Calculated properties

* Al(111) (Fm-3m)/Na2Se(111) (Fm-3m): r2SCAN+rVV10 minimum atom–atom distance between film and substrate 2.94 Å, interface dipole (ID) 1.55 eV
* R-3 MgTiO3(01-12) on C2/c GdNbO4(010): r2SCAN+rVV10 interfacial work of separation 1.84 J/m2, minimum atom–atom distance between film and substrate 2.02 Å, interface dipole (ID) 0.123 eV
* LaBi(100) (Fm-3m)/Ni3S2(10-11) (R32): r2SCAN+rVV10 interfacial work of separation 1.12 J/m2, minimum atom–atom distance between film and substrate 2.71 Å, contact potential difference (CPD) -0.957 eV
* InAlAs2(110)/Re interface: r2SCAN meta-GGA specific interfacial energy 1.43 J/m2
* GaS/BiOBr van der Waals heterostructure: r2SCAN+rVV10 with HSE06 band edges electron barrier from BiOBr into GaS 1.33 eV
* Zr5NbC3 in No. 12: r2SCAN meta-GGA bulk modulus K 174 GPa
* In(110) (I4/mmm)/LaRh2(111) (Fd-3m), coincidence cell 4: r2SCAN+rVV10 interfacial work of separation 2.72 J/m2, minimum atom–atom distance between film and substrate 2.64 Å, contact potential difference (CPD) 0.978 eV
* HfN(100) (Fm-3m)/RbI(100) (Fm-3m): r2SCAN+rVV10 (remark: this method failed a lab check: work of separation) interfacial work of separation 0.382 J/m2
* Ca2SnO4(010) (Pbam)/C(111) (Fd-3m): r2SCAN+rVV10 minimum atom–atom distance between film and substrate 1.39 Å
* MoTeSe/MoxW1−xS2 (x = 0.5) van der Waals heterostructure: HSE06 with r2SCAN's spin-orbit shift calculated band gap of Mo0.5W0.5S2 2.05 eV, calculated band gap of MoTeSe 1.59 eV
* Sc2TaPd9 in No. 123: r2SCAN meta-GGA magnetic moment per atom 0.00 μ_B/atom
* Ca2SnO4 in No. 55: HSE06 with spin-orbit coupling where it matters, at 300 K electron density-of-states effective mass (HSE06) 0.39 m0
* TiN(001)/HfC(001) (rock salt type) interface: r2SCAN+rVV10 interfacial work of separation 1.44 J/m2, metal–substrate work of adhesion W_a (not exceeding 2σ_metal) 1.44 J/m2, wetting angle θ 101 °, equilibrium interfacial distance d_0 2.51 Å
* PbZrO3(100) (Pbam) deposited on Ca3BiN(110) (Pm-3m): r2SCAN+rVV10 with HSE06 band edges hole barrier from PbZrO3 into Ca3BiN -2.94 eV, electron barrier from Ca3BiN into PbZrO3 -0.114 eV
* SrO(100) (Fm-3m) deposited on Li3P(0001) (P63/mmc): r2SCAN+rVV10 with HSE06 band edges hole barrier from SrO into Li3P -2.19 eV, electron barrier from Li3P into SrO 1.30 eV
* CuBe2GaS4 in No. 82: DD-r2SCANH with spin-orbit coupling energy by which the lowest direct gap exceeds the band gap with the DD-r2SCANH functional 0.00 eV
* NaCl(100) (Fm-3m) deposited on Si(100) (Fd-3m), coincidence cell 2: r2SCAN+rVV10 with HSE06 band edges hole barrier from NaCl into Si -3.65 eV, electron barrier from Si into NaCl 1.92 eV
* Fm-3m TaN(100) on F-43m ScAuSn(110): r2SCAN+rVV10 minimum atom–atom distance between film and substrate 2.29 Å, interface dipole (ID) -1.38 eV
* CdS0.25Se0.0625Te0.6875/CdTe grown on CdTe(001): HSE06 + spin-orbit coupling electron barrier from CdS0.25Se0.0625Te0.6875 into CdTe 0.290 eV, hole barrier from CdS0.25Se0.0625Te0.6875 into CdTe -0.107 eV, calculated band gap of CdS0.25Se0.0625Te0.6875 1.08 eV, calculated band gap of CdTe 1.27 eV
* Mg(10-11) (P63/mmc)/Te(10-10) (P3121): r2SCAN+rVV10 minimum atom–atom distance between film and substrate 2.69 Å, interface dipole (ID) -0.602 eV
* Cu(100) (Fm-3m)/YCuS2(100) (Pnma) interface, coincidence cell 2: r2SCAN+rVV10 with HSE06 band edges (remark: this method failed a lab check: a barrier's change between two metals on one substrate) barrier height Φ_Bn 0.698 eV, barrier height Φ_Bp 1.95 eV
* Pbam Bi2Al4O9(001) on Pnma Sb2S3(101), fit 2: r2SCAN+rVV10 with HSE06 band edges hole barrier from Bi2Al4O9 into Sb2S3 0.351 eV, electron barrier from Sb2S3 into Bi2Al4O9 2.43 eV
* Pt(100) (Fm-3m)/Cr5B3(101) (I4/mcm): r2SCAN+rVV10 interfacial work of separation 5.72 J/m2, minimum atom–atom distance between film and substrate 2.03 Å, contact potential difference (CPD) 1.30 eV
* Pd(100) (Fm-3m)/Bi2SiO5(110) (Cmc21) interface: r2SCAN+rVV10 with HSE06 band edges (remark: this method failed a lab check: a barrier's change between two metals on one substrate) barrier height Φ_Bn 1.92 eV, barrier height Φ_Bp 1.82 eV
* CuAlO2(10-10) (P63/mmc) deposited on WSe2(0001) (P63/mmc): r2SCAN+rVV10 with HSE06 band edges hole barrier from CuAlO2 into WSe2 -0.945 eV, electron barrier from WSe2 into CuAlO2 1.14 eV
* PrNi2Ge2 in I4/mmm: r2SCAN meta-GGA V/N 16.9 A^3/atom; vs measured: volume 16.77 Å³/atom (diffraction)
* Ge(110)/Ni2Ge interface: r2SCAN meta-GGA specific interfacial energy 0.784 J/m2
* Mg3MoO6 in No. 146: DD-r2SCANH with spin-orbit coupling calculated band gap 4.71 eV
* ordered CdTe0.75Se0.25 in No. 25: derived from HSE06 and from an estimate of the branch point (r2SCAN+rVV10) E_BP − E_CBM (shifted) -0.281 eV
* Ti3B4(001) (Immm)/Ti8C5(01-15) (R-3m): r2SCAN+rVV10 interfacial work of separation 3.95 J/m2, minimum atom–atom distance between film and substrate 1.63 Å, contact potential difference (CPD) -0.0245 eV
* Pd2Si(11-21) (P-62m)/Mg2PN3(100) (Cmc21): r2SCAN+rVV10 (remark: this method failed a lab check: work of separation) interfacial work of separation 1.59 J/m2
* MgF2(110) (P42/mnm) deposited on BaSnO3(110) (Pm-3m), coincidence cell 3: r2SCAN+rVV10 with HSE06 band edges hole barrier from MgF2 into BaSnO3 -2.19 eV, electron barrier from BaSnO3 into MgF2 4.86 eV